First-principles data

VCl3, isolated sheet by DFT-PBEsol => work function 5.7 eV
tetragonal WO3 (space group P4/ncc), +3.6% uniaxial strain along [100] by r²SCAN-L => calculated band gap 0.9 eV; vs measured: unstrained WO3 (P21/c): band gap = 2.75 eV (crystalline)
In3S4 (space group C2/m) by DFT-PBEsol => volume 22 Å³/atom; vs measured: In3S4 (Fd-3m): volume = 22.02 Å³/atom (diffraction)
TiSnBa2O6 (space group Fm-3m) by GW (G0W0@PBE) => calculated band gap 4.8 eV
In3AuRh4 (space group P4/mmm) by PET-OMat-S (machine-learned potential) => energy of formation -0.3 eV/atom
cubic NbKO3 by hybrid DFT (HSE06) => calculated band gap 2.9 eV
Hg3CdZnS2Te3 (space group Pm), biaxial ε_∥ = +1%, (001) plane by DFT (r2SCAN) => volume 30 Å³/atom
Sn3Sb2Se6 (space group P-31m) by DFT-PBEsol => volume 28 Å³/atom
MoBaSe3 (space group P6_3/mmc), P = 2 GPa by hybrid DFT (HSE06) => calculated band gap 0.0 eV
AlPt2Cr (space group P4/mmm) by DFT-PBEsol => energy of formation -0.6 eV/atom
MoTaZr2Ge2 (space group Pmc2_1) by DFT-PBEsol => density of states within about 0.4 eV of the Fermi level 0.338 states/eV per atom
Ag4In2SnSb (space group Pm) by DFT (r2SCAN) => mean distance from the Ag site to its 9 nearest neighbours 2.976 Å
FeSi (space group Pm-3m) by DFT-PBEsol => density 6.828 g/cm³, mean distance to the nearest neighbour 2.367 Å, lattice constant a 2.733 Å, shortest distance from Fe to another atom 2.367 Å; vs measured: FeSi (Pm-3m): a = 2.77 Å (film, X-ray diffraction); FeSi (cubic, P213): density = 6.1 g/cm³ (298 K)
Ni3Co5 (space group Cmmm) by SCAN+rVV10 (remark: doubtful: it includes the strain energy of another functional's geometry) => energy of formation 0.0 eV/atom
Mn5Au6 (space group Immm) by DFT-PBEsol (remark: not the ground state) => energy of formation 0.1 eV/atom
GaNiLa2O6 (space group C2/m), FM ordering by DFT (r2SCAN) => lattice constant a 9.485 Å, lattice constant b 5.396 Å, lattice constant c 5.477 Å, density 7.164 g/cm³, mean distance to the nearest neighbour 2.006 Å, β of the conventional cell 123.9 °